First-principles data

At the PBE level, an Al dopant on a Si site (AlSi) (10-fold site) in CoNiSi₄ [Pmmn, No. 59] (1 out of 16) shows a density of electronic states g(E) within roughly 0.4 eV on either side of the Fermi level of 0.228 states/eV per atom.

At the PBE level, a Bi dopant on a Sn site (BiSn) (6-fold site) in Pt₂Sn₃ [P6₃/mmc, No. 194] (5.56% Bi substitution) shows a density of electronic states g(E) within roughly 0.4 eV on either side of the Fermi level of 0.359 states/eV per atom.

According to PBE, Fe2GeO4 [Fd-3m] has a density of electronic states g(E) within roughly 0.4 eV on either side of the Fermi level of 0.451 states/eV per atom, a degree of spin polarisation around E_F of -98.90 % and a highest spin magnetic moment among all atomic sites of 3.696 Bohr magnetons. Experimentally, it has an ordered moment of 4.05 μB (for Fe, 1.8 K, neutron powder diffraction).

According to r2SCAN, Zr₂CSn MAX phase has a density of electronic states g(E) within roughly 0.4 eV on either side of the Fermi level of 0.364 states/eV per atom.